First-principles data

- GeO2 (space group Pbca), on the lattice of TiO2: HSE calculated direct gap E$_g$,dir 2.832 eV; vs expt.: unstrained GeO2 (rutile, P42/mnm): band gap 4.68 eV (10 K, optical absorption)
- Mn$_3$N (space group P6$_3$22): optB86b-vdW (remark: not the ground state) near-Fermi-level density of states (DOS, window half-width ≈ 0.2 eV) 1.281 states/eV per atom, spin polarisation of the electronic states near the Fermi level 18.70 %, largest atomic spin magnetic moment 0.909 μB
- As$_2$In$_5$PSb$_2$ (space group R3m): GGA-PBEsol near-Fermi-level density of states (DOS, window half-width ≈ 0.2 eV) 0.044 states/eV per atom, polycrystalline shear modulus in the Voigt-Reuss-Hill approximation 23.47 GPa, polycrystalline Young's modulus (Hill) 61.02 GPa, C$_{11}$ 85.65 GPa, C$_{12}$ 35.37 GPa, C$_{13}$ 29.96 GPa
- Ge$_5$Si$_3$Sn$_2$ (space group R3m): DFT-LDA cell volume per atom 23.1 Å³/atom
- Al$_4$GaSb$_5$ (space group I$\bar{4}$): DFT-LDA (remark: doubtful) electron effective mass m* 0.29 m_0
- Li$_2$NaRbSe$_2$ (space group P4mm): GGA-PBEsol E$_{form}$ -1.16 eV atom⁻¹
- SbTaTi (space group I4/mmm): HSE03 C$_{33}$ 293.2 GPa, C$_{44}$ 35.77 GPa, Hill-averaged Poisson ratio 0.362
- Co$_2$NiRuSi$_8$ (space group P4/mmm): PET-OMat-S (machine-learned potential) C$_{44}$ 70.58 GPa, Hill-averaged Poisson ratio 0.346, v$_L$ (polycrystal) 6.801 km/s, isotropic aggregate V$_S$ 3.300 km/s, Debye temperature Θ$_D$ from the average sound velocity 462.3 K